| Formula | Symmetry | Theory | Volume [Å3/atom] | measured |
|---|---|---|---|---|
| BaCl3 | P63/mmc | r²SCAN+rVV10 | 25.8 | - |
| CsCl-type cesium bromide | - | r²SCAN+rVV10 | 38.7 | - |
| Bi4O7 | Pna21 | r²SCAN+rVV10 | 15.2 | Bi4O7 (P-1): volume = 15.47 Å³/atom (diffraction) |
| CuS | F-43m | r²SCAN | 17.3 | CuS (P63/mmc): volume = 16.97 Å³/atom (diffraction) |
| CdI2-type nickel dioxide | - | r²SCAN+rVV10 | 9.6 | - |
| NaCaYSe3 | Imm2 | r²SCAN+rVV10 | 25.1 | - |
| Rb2SeBr4 | P4/mmm | r²SCAN+rVV10 | 36.8 | - |
| Li2HgZnSb2 | P-4m2 | HSE | 22.3 | - |